First-principles data

Formula  Symmetry  Case  Theory  Result  experimental value
MgSc2Fe  P4/mmm  -  AM05  density of states within about 0.2 eV of the Fermi level 0.484 states/eV per atom  -
Al7 As4 Sb3  No. 146  uniaxially strained by +1.6% along [0001]  hybrid DFT (HSE06)  computed band gap 1.8 eV  Al7 As4 Sb3 (alloy, F-43m): band gap = 1.64 eV (film, photocurrent spectrum)
Ba2 Lu2 O5  No. 12  -  DFT (r2SCAN)  median energy of the optical transitions 8.936 eV  -
As2 Co1 Zr2  No. 194  -  SevenNet-l3i5 (machine-learned potential)  shear modulus (Hill average) 53.51 GPa; Young's modulus (Hill average) 143.7 GPa; elastic constant C11 237.6 GPa; elastic constant C12 123.5 GPa; elastic constant C13 129.2 GPa; elastic constant C33 161.2 GPa  -
NbOs3  Pm-3m  -  DFT (PBEsol)  density of states within about 0.2 eV of the Fermi level 1.045 states/eV per atom; mean Fermi velocity 4.951 10⁵ m/s; shear modulus (Hill average) 184.3 GPa; Young's modulus (Hill average) 472.1 GPa; elastic constant C12 268.6 GPa; elastic constant C44 225.5 GPa  -
Fe1 Ni1 Pt2  No. 139  -  EAM (force field)  shear modulus (Hill average) 53.02 GPa; Young's modulus (Hill average) 146.8 GPa; elastic constant C11 275.9 GPa; elastic constant C12 184.6 GPa; elastic constant C13 196.6 GPa; elastic constant C33 214.5 GPa  -
Al1 Ca5 Pb4  No. 123  -  hybrid DFT (HSE06)  volume 29 Å³ per atom  -
Al2 Cu1 Pt1 Ti2  No. 187  uniaxially strained by -1.6% along [1-100]  DFT (r2SCAN)  density of states within about 0.2 eV of the Fermi level 0.834 states/eV per atom; energy relative to the unstrained cell 2.600 meV/atom; uniaxial stress, positive in tension -3.298 GPa  -
Co4 Fe1 Ni2  No. 160  -1.5% (0001) biaxial strain  MEAM (force field)  volume 11 Å³ per atom  -
TaCo2  Fd-3m  -1.5% biaxial strain in the (001) plane  DFT (PBEsol)  density of states within about 0.2 eV of the Fermi level 1.395 states/eV per atom; spin polarisation near the Fermi level -14.77 %; largest spin moment on one atom 0.286 μB; energy relative to the unstrained cell 8.014 meV/atom; mean in-plane stress, positive in tension -7.061 GPa  -
C8H8BrNO2  No. 4  at 2 gigapascals  DD-RSH-CAM  computed smallest direct gap 5.047 eV  -
Co1 Ni1 Pt1 Rh1  No. 47  -  SevenNet-0 (machine-learned potential)  shear modulus (Hill average) 83.71 GPa; Young's modulus (Hill average) 225.2 GPa; Poisson's ratio (Hill average) 0.345; longitudinal speed of sound in a polycrystal 5.171 km/s; transverse speed of sound in a polycrystal 2.514 km/s; elastic Debye temperature 357.4 K  -